Calculated properties

HfRu₃C [Pm3̄m] (-0.8% (110) biaxial strain) was studied in OFR2, where its N(E) within ~0.2 eV of EF equals 0.281 states/eV per atom, its strain energy per atom equals 3.180 meV/atom and its average in-plane normal stress (+ tensile, − compressive) equals -4.632 GPa.
Within HSE06, MgSnBi₂ [I4̄2d] (at 6 GPa) is found to have a computed band gap of 0.3 eV.
Within BLYP, BaRu₂SbP [I4mm] (remark: doubtful: it includes the strain energy of another functional's geometry) is found to have a ΔEf of -0.6 eV atom⁻¹.
Within PET-OMat-S (machine-learned potential), Sc4Te3S4 [C2/m] is found to have a Voigt–Reuss–Hill shear modulus of 20.64 GPa, a VRH-averaged elastic modulus E of 54.82 GPa, a polycrystalline Poisson's ratio ν (Hill average) of 0.328, an isotropic aggregate VP of 4.304 km/s, a polycrystalline shear wave velocity of 2.177 km/s and a Debye temperature from elastic wave velocities of 252.1 K.
Within LDA, ZrGe₂ [I4/mmm] is found to have a N(E) within ~0.2 eV of EF of 0.993 states/eV per atom and a Fermi-surface average of vF of 3.869 10⁵ m/s.
MgLuCu₂ [P4/mmm] was studied in MACE-MPA-0 (machine-learned potential), where its K0 equals 63 GPa.
Within GGA-PBEsol, LuMn₂B₆ [Immm] is found to have a power reflection coefficient at 589 nm of 53.97 %, an optical constant n at 589 nm of 2.596, a 589 nm extinction coefficient of 3.103, an optical constant n at 193 nm of 1.987 and a 193 nm extinction coefficient of 2.056.
Within r²SCAN+D3(BJ), rhombohedral KNbO₃ (-4.5% (112̄0) biaxial strain) is found to have a cell volume per atom of 12 Å³ per atom. In the lab, unstrained KNbO3 (P4mm) shows a volume of 12.98 Å³/atom (diffraction).
Within GGA-PBEsol, Ga₄AlN₂As₃ [R3m] (at 15 GPa) is found to have a N(E) within ~0.2 eV of EF of 0.096 states/eV per atom.
Ba3ZrTi2O9 [Pmm2] (+1% biaxial strain in the (010) plane) was studied in r²SCAN, where its cell volume per atom equals 14 Å³ per atom.
Within HSE06, Mg₃La₂O₆ [R3m] is found to have a cell volume per atom of 15 Å³ per atom.
NpAs₂ [Cmce] was studied in GGA-PBEsol, where its ΔEf equals -0.4 eV atom⁻¹.
Sr3PbH2 [Cmcm] was studied in GGA-PBEsol, where its cell volume per atom equals 27 Å³ per atom.
Within HSE06@PBE, Ta₃N₅ [Cmcm] (uniaxial [100] strain of +3%, laterally clamped) is found to have a computed lowest direct band-gap energy E_dir of 2.576 eV.
Within HSE06, WTaMoNi₅ [Cm] is found to have a N(E) within ~0.2 eV of EF of 0.494 states/eV per atom.
Within LDA, In₂Al₅P₃Sb₄ [R3m] (remark: doubtful: it includes the strain energy of another functional's geometry) is found to have a ΔEf of -0.2 eV atom⁻¹.
LaMn₂ [Fd3̄m] (fixed LaAl₂ cell) was studied in r²SCAN+rVV10, where its net spin moment equals 2.2 μ_B/atom.
Ti₄Co₂AgIn₄ [P2/m] was studied in BEEF-vdW, where its cell volume per atom equals 18 Å³ per atom.
Within optB88-vdW, NiPtO4 [P-3m1] (-1% uniaxial strain along [0001]) (remark: doubtful: the gap is so narrow that the bands may be inverted) is found to have an average electron effective mass of 1.23 m_0.
Within SevenNet-0 (machine-learned potential), Rb₂PdPtO₄ [Amm2] (-2.4% (100) biaxial strain) is found to have a strain energy per atom of 4.612 meV/atom and an average in-plane normal stress (+ tensile, − compressive) of -1.407 GPa.
CrGa₁₂ [Im3̄] was studied in LDA, where its N(E) within ~0.4 eV of EF equals 0.393 states/eV per atom.
Within WC, a freestanding sheet of MgCl₂ (biaxial in-plane strain ε = +0.5%) is found to have a minimum optical phonon frequency ω_min at the Γ point (imaginary modes negative) of 155.2 cm⁻¹.
Na₂ScTiSe₄ [P2/m] was studied in r²SCAN, where its spin polarisation in the vicinity of the Fermi level equals 99.98 % and its maximum local spin moment equals 0.859 Bohr magnetons.
Sn₄TiSSe₉ [P3m1] was studied in r²SCAN+rVV10, where its C13 equals 11.88 GPa, its C33 equals 29.75 GPa, its C44 equals 8.78 GPa and its polycrystalline Poisson's ratio ν (Hill average) equals 0.246.